Simulation summary

L21 Cu2InMn | PBE+D3 | lattice parameter a 6.110 Å [experimental value: a = 6.206 Å (L21, 298 K)]
Cs-I | vdW-DF2 | lattice parameter a 5.990 Å [experimental value: a = 6.067 Å (bcc)]
almandine (Al2Fe3O12Si3) | rVV10 | lattice parameter a 11.656 Å [experimental value: a = 11.47 Å (almandine (garnet))]
fcc Sr | HSE06+D3 | lattice parameter a 5.965 Å [experimental value: a = 6.087 Å (cubic)]
Mn5Si3-type Zr5Si3 in P63/mcm | vdW-DF3-opt2 | lattice parameter a 7.969 Å | lattice constant c 5.540 Å [experimental value: a = 7.885, c = 5.558 Å (Mn5Si3 type)]
CaPtO3 in Cmcm | r2SCAN+D4 | lattice parameter a 3.135 Å | lattice constant b 9.854 Å | lattice constant c 7.335 Å [experimental value: a = 3.126, b = 9.92, c = 7.351 Å (diffraction, on the paper's own axes)]
TlSe-type STl | OFR2 | lattice parameter a 7.751 Å | lattice constant c 6.849 Å [experimental value: a = 7.79, c = 6.8 Å (TlSe type (B37), tetragonal, X-ray diffraction)]
antifluorite Mg2Sn in Fm-3m | rev-vdW-DF2 | lattice parameter a 6.778 Å [experimental value: a = 6.765 Å (antifluorite, 298 K)]
FeB-type LaSi | DFT (r2SCAN) | lattice parameter a 8.505 Å | lattice constant b 4.011 Å | lattice constant c 6.074 Å [experimental value: a = 8.392, b = 3.999, c = 6.062 Å (X-ray diffraction, on the paper's own axes)]
AlB2-type B2V | DFT (r2SCAN) | lattice parameter a 2.985 Å | lattice constant c 3.014 Å [experimental value: a = 2.998, c = 3.056 Å (C32, V-rich)]
α-Si3Ta5 in I4/mcm | OFR2 | lattice parameter a 6.505 Å | lattice constant c 11.814 Å [experimental value: a = 9.82 Å (T1, tetragonal)]
chromite (Cr2FeO4) | revPBE+D3 (remark: D3 may have made this false) | lattice parameter a 8.334 Å [experimental value: a = 8.37 Å (H1_1 (spinel type), diffraction)]